Computed values

DFT-HSE06 run on Ba3Y4O9 [R-3] finished: theoretical band gap = 5.06 eV; vs measured: Ba3Y4O9 (R3): band gap 5.59 eV (powder, diffuse reflectance)